HSEsol gives BGaInP3 (space group P3m1, No. 156) a computed energy gap of 0.90 eV.
PBE+D3(BJ) predicts that the V_{Ga} (q = 0) defect (site 2 of 2) in ε-gallium selenide (-0.75% biaxial (0001) strain, 32-atom supercell, Se-rich conditions) (remark: doubtful) has an energy of formation of 1.43 eV.
rev-vdW-DF2 predicts that a nanosheet of Cl5IMg3 (space group P31m, No. 157) (2 layers thick) has an IP of 7.30 eV.
MACE-MPA-0 (machine-learned potential) predicts that the Hg_{Ga} defect in Al3GaO6 (space group R3, No. 146) (1 of 4 replaced) has a substitution energy E_sub of 6.01 eV.
LDA gives the Ni_{Zn} defect in As2BaCuZn (space group I-4m2, No. 119) (20% Ni doping) a DOS within ~0.4 eV of EF of 0.414 states/eV per atom.
PBEsol predicts that the (101) surface of Zr2Fe (space group I4/mcm) (6.3 Å film) has a surface energy γ of 2.05 J/m².
r2SCAN gives Ge9Sn2Si (space group Cm) a cell volume per atom of 24.4 Å³ per atom.
PBE predicts that the (010) surface of CoFe (space group Cmme) (4.0 Å film) has a magnetic moment of 2.29 μB/atom.
SevenNet-0 (machine-learned potential) predicts that Na3LiH8O4Cl4 (space group C2/m) has an arithmetic mean of the Voigt and Reuss shear moduli of 10.45 GPa, a Hill Young's modulus EH of 26.68 GPa, a max. Γ phonon freq. (computed cell) of 3399 cm^-1, a mixing enthalpy with respect to Cmcm LiH2OCl and Cmcm NaH2OCl of 2.373 meV/atom, a νH of 0.277 and a longitudinal sound velocity vl (polycrystalline) of 4.392 km/s.
PBEsol gives ilmenite-type zinc metastannate (space group R-3, No. 148) a computed largest gap near EF of 1.388 eV and a computed occupied-unoccupied gap of 1.388 eV. Experimentally, it has a band gap of 3.7 eV (powder, optical absorption).
PBE predicts that the H_{i} (q = 0) defect in GeSi (space group P21, No. 4) (32-atom cell, Ge-rich growth conditions) (remark: doubtful) has an energy of formation of 1.43 eV.
SCAN gives a neutral N vacancy (site 3 of 4) in TaNb5C2N4 (space group P1) (24-atom cell) a DOS within ~0.4 eV of EF of 0.332 states/eV per atom.
MACE-MPA-0 (machine-learned potential) predicts that the O_{i} (q = 0) defect in AuPd (space group R-3m, No. 166) (32-atom cell, Pd-rich growth conditions) has an energy of formation of 0.93 eV.
rev-vdW-DF2 gives C4Ta3Ti (space group Pm-3m, No. 221) a DOS within ~0.4 eV of EF of 0.310 states/eV per atom.
SevenNet-l3i5 (machine-learned potential) predicts that the N_{C} defect in Hf2CH (space group R-3m, No. 166) (1 of 7 replaced) has a substitution energy E_sub of -1.55 eV.
PBE+D3(BJ) gives I substituting for Se (site 1 of 2) in Ga2SeS (space group P3m1) (1 in 8) an a-axis length of 3.721 angstrom, a cell length c of 15.68 angstrom, an average of the 3 shortest interatomic distances from the doping site of 2.824 angstrom and a relative variation of the volume per atom of 1.813 %.
PBEsol gives Al6CdIn2Sb3Sr3 (space group P31m, No. 157) a DOS within ~0.4 eV of EF of 0.314 states/eV per atom and a mixing enthalpy with respect to P3m1 SrInAl2Sb and P3m1 SrCdAl2Sb of 0.965 meV/atom.
LDA gives a nanosheet of Ge2SbScSe5 (space group P3m1, No. 156) (layer number N = 1) (remark: doubtful: it includes the strain energy of another functional's geometry) a formation enthalpy of -0.60 eV atom⁻¹.
PBEsol gives the InN2Sc (100) surface (space group C2/m, No. 12) (thickness t = 9.7 Å) an average nearest-neighbor distance of 2.179 angstrom, an extent of the slab's atomic coordinates along the surface normal of 8.060 angstrom and a shortest interatomic distance d_min of 2.073 angstrom.
PBEsol gives the V_{As} (q = 0) defect in chalcopyrite magnesium silicon arsenide (32-site supercell) (remark: doubtful) a M_tot per cell of 0.390 Bohr magnetons and a largest local spin magnetic moment μ_spin of 0.029 Bohr magnetons.
PBEsol predicts that the Al_{Ga} defect in MAX-phase niobium gallium carbide (25% Al doping) has a DOS within ~0.4 eV of EF of 0.404 states/eV per atom.
PBE predicts that AlGaN3Sc (space group C2/c, No. 15) has a formation enthalpy of -0.95 eV atom⁻¹.
PBE+D3(BJ) gives a neutral S vacancy (next to 3 Ta) in TaMoS2Se2 (space group P3m1) (24-atom cell) (remark: doubtful) a DOS within ~0.4 eV of EF of 0.330 states/eV per atom.
LDA predicts that a slab model of the (100) surface of TaW (~11 Å thick, outermost Ta replaced by Nb) has a work function φ of 4.22 eV.
HSE06@PBE predicts that a nanosheet of cadmium chloride has a computed largest gap near EF of 5.381 eV and a computed occupied-unoccupied gap of 5.381 eV.
PBE+SOC predicts that the Cl_{Se} defect (next to 2 Hf and 1 Ti) in a sheet of HfSe4Ti (12.5% Cl doping) (remark: doubtful) has a DOS within ~0.4 eV of EF of 0.368 states/eV per atom.
r2SCAN predicts that the W_{Ti} defect in HfN3TiZr (space group P3m1, No. 156) (1 of 4 replaced) has a substitution energy E_sub of 3.71 eV.
PBE gives GeSi3W2 (space group Amm2, No. 38) a DOS within ~0.2 eV of EF of 0.124 states/eV per atom.
PET-OMat-S (machine-learned potential) gives cobalt monoboride (space group Pnma, No. 62) a cell volume per atom of 7.8 Å³ per atom. In the lab, it shows a volume of 7.86 Å³/atom (diffraction).
PBE+D3(BJ) predicts that a nanosheet of Ga3Se2Te has an EA of 3.88 eV.
PBE0@PBE gives a nanosheet of 3R-tungsten disulfide (space group R3m, No. 160) (2 layers thick) (remark: doubtful) an IP of 5.79 eV. In experiments on WS2 (R3m), the ionisation energy is 5.74 eV (film, 1 layer).
PET-MAD-S 1.6 (machine-learned potential) gives the Mg5Pb (10-10) surface (space group P-62m, No. 189) (thickness t = 14.5 Å) a surface energy γ of 0.77 J/m².